{"compound": "davemaoite (CaSiO3)", "space_group": "Pm-3m, #221", "method": "r2SCAN", "STH binding energy [eV]": 0.22, "ε_STH − ε_VBM [eV]": 1.29}
{"compound": "Mg2BaSi2", "space_group": "I4/mmm, #139", "method": "r2SCAN", "total magnetic moment per atom [μ_B/atom]": 0.0}
{"compound": "FeNbSi", "space_group": "Pnma, #62", "method": "r2SCAN", "volume [Å³/atom]": 14}
{"compound": "ZnCdO2", "space_group": "I-42d, #122", "method": "r2SCAN+rVV10", "ΔEf [eV per atom]": -1.4}
{"compound": "PbAuCa", "space_group": "Pnma, #62", "method": "r2SCAN", "total magnetic moment per atom [μ_B/atom]": 0.0}
{"compound": "Zr3Sc2Te10", "space_group": "C2/m, #12", "method": "PBE", "total magnetic moment per atom [μ_B/atom]": 0.0}
{"compound": "AlYO3", "space_group": "Imma, #74", "measured": "AlYO3 (perovskite, Pnma): density = 5.37 g/cm³ (single crystal)", "method": "r2SCAN", "density [g cm⁻³]": 5.38, "cohesive energy per atom [eV per atom]": 6.86}
{"compound": "IrPS", "space_group": "P213, #198", "system": "(211) face", "method": "r2SCAN", "remark": "may be polar", "surface energy σ [J/m²]": 2.1}
{"compound": "Cu2SiSe3", "space_group": "C2, #5", "method": "HSE06", "calculated E_gap [eV]": 1.3}
{"compound": "rhombohedral WLaN3", "method": "r2SCAN", "volume [Å³/atom]": 13}
{"compound": "Ni4MgLa", "space_group": "F-43m, #216", "measured": "band gap = 0 eV (a metal, no gap)", "method": "PBE", "calculated E_gap [eV]": 0.0}
{"compound": "CsYZn2Se4", "space_group": "P-3m1", "system": "no spin", "method": "r2SCAN+rVV10", "calculated Eg^dir [eV]": 1.87}
{"compound": "PbRh2Zr2", "space_group": "P4/mbm, #127", "method": "PBEsol", "total magnetic moment per atom [μ_B/atom]": 0.0}
{"compound": "Hf(HPO3)2", "space_group": "P21/c", "method": "r2SCAN+rVV10", "STH binding energy [eV]": 0.79, "ε_STH − ε_VBM [eV]": 2.17}
{"compound": "perovskite-type Rh3ScB", "method": "r2SCAN+rVV10", "calculated E_gap [eV]": 0.0}
{"compound": "KIr2Sb2", "space_group": "I4/mmm", "method": "r2SCAN", "ΔEf [eV per atom]": -0.4}
{"compound": "beta-Th", "system": "(211) face", "measured": "Th (Fm-3m): work function = 3.4 eV (value at 0 K)", "method": "r2SCAN", "electron work function [eV]": 3.1}
{"compound": "Zr4Ir4Sn2Sb2O", "space_group": "Cmm2", "system": "no spin", "method": "r2SCAN", "density [g cm⁻³]": 10.34, "cohesive energy per atom [eV per atom]": 6.03, "N(EF) [per eV per atom]": 0.708}
{"compound": "Os(0001) (ε = +2%, T = 38 °C, p = 100 Pa)", "method": "PBE", "min. ΔEex with the 2nd layer [eV]": 0.00, "OH + H activation energy (Ea) [eV]": 0.86}
{"compound": "Th2RuPdSb4", "space_group": "P-4m2", "system": "(101) surface", "method": "PET-MAD, on structures that it relaxed and DFT didn't", "remark": "on the second side of (101), nearest to Ru and Sb", "dissociative adsorption barrier of gas-phase N2 (MLIP, on MLIP-relaxed structures) [eV]": 0.46, "dissociation barrier of adsorbed N2 (MLIP, on MLIP-relaxed structures) [eV]": 1.28, "transition-state energy ETS for dissociative adsorption of N2 (ML force field for both relaxation and energies) [eV]": 0.46, "dissociative adsorption energy of N2 with fragments on neighboring sites, relaxed and evaluated with a machine-learned potential [eV]": -0.30}
{"compound": "Ga4Sr", "space_group": "I4/mmm, #139", "system": "(101) face", "method": "r2SCAN", "surface energy σ [J/m²]": 0.9}
{"compound": "Ba3SbI3", "space_group": "R3c", "method": "HSE06", "calculated E_gap [eV]": 1.9}
{"compound": "Al4Pa", "space_group": "P4/mmm, #123", "method": "r2SCAN", "ΔEf [eV per atom]": -0.2}
{"compound": "KCl3", "space_group": "Pbca, #61", "method": "DD-r2SCANH", "calculated E_gap [eV]": 5.5}
{"compound": "C54-TiSi2", "measured": "density = 4.13 g/cm³ (orthorhombic, X-ray density)", "method": "r2SCAN", "density [g cm⁻³]": 4.12, "energy relative to competing phases [meV per atom]": 23, "cohesive energy per atom [eV per atom]": 5.20, "N(EF) [per eV per atom]": 0.35}
{"compound": "Ca4SiP4", "space_group": "P-43n, #218", "method": "r2SCAN", "total magnetic moment per atom [μ_B/atom]": 0.0}
{"compound": "Al5Zr3Sb2", "space_group": "Cmmm, #65", "system": "(010) face", "method": "r2SCAN", "surface energy σ [J/m²]": 0.4}
{"compound": "β-ZrSi", "measured": "ZrSi (phase not stated): formation enthalpy = -155 kJ/mol (298 K)", "method": "r2SCAN+rVV10", "ΔEf [eV per atom]": -1.0}
{"compound": "ZnMg3O4", "space_group": "I4/mmm, #139", "system": "ion: H, by: interstitial", "method": "the learned potential PET-MAD (on structures that it relaxed and DFT didn't)", "migration energy of interstitial hydrogen from a machine-learned potential [eV]": 0.45, "3D migration barrier of interstitial H (machine-learning potential) [eV]": 0.60}
{"compound": "GaLiO2", "space_group": "Fd-3m, #227", "method": "r2SCAN", "hydrogenic donor ionization energy ED [meV]": 34.04, "orbit radius of a donor electron in the hydrogenic model [Å]": 13.7, "total (electronic + ionic) dielectric constant ε0 for screening of a point charge": 15.2}
{"compound": "Ir2HoSi2", "space_group": "P4/nmm, #129", "method": "r2SCAN", "remark": "4f moments left out", "total magnetic moment per atom [μ_B/atom]": 0.0}
{"compound": "M'-type TaYO4", "measured": "TaYO4 (M' monoclinic, P2/c): density = 7.55 g/cm³ (lightly doped phosphor)", "method": "r2SCAN", "density [g cm⁻³]": 7.52, "energy relative to competing phases [meV per atom]": -65}